Formula; Symmetry; Case; experimental value; Method; Remark; Result
Ba₂PtZnN; P4/mmm; -; -; PBEsol; "doubtful; without LO-TO splitting"; ω_max(Γ) 814 cm^-1
Zr₂WMo₃; R-3m; -; -; EAM (force field); -; compression modulus 220 GPa
Ba2GeO4; I4/mmm; -; -; HSE06; -; mean atomic volume 14.8 A^3/atom
Be2Cd2STe3; P-4m2; -; -; PBEsol+D3; -; hole effective mass (harmonic mean over directions) 0.246 m_e
Au₂AgCu; P4/mmm; -; -; HSE06; -; calculated band gap 0.00 eV
CaAlBiO; P6₃mc; -; -; r2SCAN; -; hole effective mass (harmonic mean over directions) 0.213 m_e
Na₃WO₃F₃; R3; -; -; r²SCAN+D3(BJ)-ATM; -; formation energy per atom -2.74 eV per atom
Ga₂AsTe; R-3m; -; -; PBEsol; -; mean atomic volume 21.3 A^3/atom
PdGa₂; Fm-3m; -; -; LAK; -; formation energy per atom -0.35 eV per atom
MnPbF₆; P-1; using the MnSnF₆ cell parameters; -; PET-OMat-S (machine-learned potential); -; highest phonon frequency at q = 0 for the cell used in the calculation 573.4 cm^-1
ZrMo₂C; P6₃/mmc; -; -; HSE06; -; mean atomic volume 14.8 A^3/atom
MoAl₅; P-62m; -; MoAl5 (R-3c): volume 15.47 Å³/atom (diffraction); MACE-MPA-0 (machine-learned potential); -; mean atomic volume 15.3 A^3/atom
Sr₂ZrSnO₆; Pm; -; -; PBEsol; -; formation energy per atom -2.71 eV per atom
K₂ZrF₆ (potassium fluorozirconate); P-31m; -; -; PBEsol; -; CBM effective mass 1.56 m_e
Mg₂Ta₂O₇; C2/m; -; -; PBEsol; -; mean atomic volume 13.5 A^3/atom
Hf₄N₂AsTe; P-6m2; using the Hf₄C₂AsTe cell parameters; -; optB88-vdW; -; electronic density of states near the Fermi level (within about 0.2 eV) 0.419 states/eV per atom
PdAg3N; Pm-3m; -; -; SevenNet-l3i5 (machine-learned potential); -; mean atomic volume 15.6 A^3/atom
Ga3AlAsN3; Pm; -; -; PBEsol; -; lowest zone-centre optic mode frequency (negative when imaginary) 71.41 cm^-1
SrAg₂SiS₄; I222; -; -; MGGAC; -; hole effective mass (harmonic mean over directions) 0.437 m_e
SbAsV₂O₈; P2; -; -; B3PW91; -; calculated minimum vertical band gap 3.773 eV
SnPb4S2Te3; Cm; -; -; r²SCAN-L; -; CBM effective mass 0.22 m_e
Te (tellurium); P3₁21; uniaxial strain ∥ [0001]: +1%; unstrained Te (P3221): highest zone-centre phonon 142 cm⁻¹ (Raman); PET-OMat-S (machine-learned potential); without LO-TO splitting; ω_max(Γ) 134 cm^-1
Nb6AlGa; Pm-3; -; -; BLYP; -; electronic density of states near the Fermi level (within about 0.2 eV) 1.402 states/eV per atom
Pd₂AuAl; P4/mmm; -; -; LAK; -; formation energy per atom -0.58 eV per atom
As (arsenic); P-3m1; -; -; r2SCAN; -; electronic density of states near the Fermi level (within about 0.4 eV) 0.122 states/eV per atom
Ba2MgAl7; P-4m2; on the lattice of Ba2ZnAl7; -; HSE06; doubtful; electronic density of states near the Fermi level (within about 0.2 eV) 0.223 states/eV per atom
Y₂InAl; Amm2; using the Y₂InSn cell parameters; -; LDA; doubtful; mean Fermi speed 2.682 10⁵ m/s
In₄NP₂Bi; P3m1; -; -; PBEsol; -; "polycrystalline shear modulus in the Voigt-Reuss-Hill approximation 16.90 GPa; VRH Young's modulus 46.32 GPa; elastic stiffness c11 83.54 GPa; elastic stiffness c12 46.29 GPa; elastic stiffness c13 42.87 GPa; elastic stiffness c33 108.0 GPa"
chalcopyrite magnesium silicon phosphide; -; 1.5 GPa; MgSiP2 (I-42d) at ambient pressure: volume 20.65 Å³/atom (diffraction); r2SCAN; -; mean atomic volume 20.4 A^3/atom
MgGeAsP; I2₁2₁2₁; -; -; r²SCAN-L; -; mean atomic volume 23.3 A^3/atom
KGeSb; P63mc; -; -; HSEsol; -; calculated band gap 0.67 eV
VNbMoP₃; R3; -; -; SOGGA; -; electronic density of states near the Fermi level (within about 0.2 eV) 0.479 states/eV per atom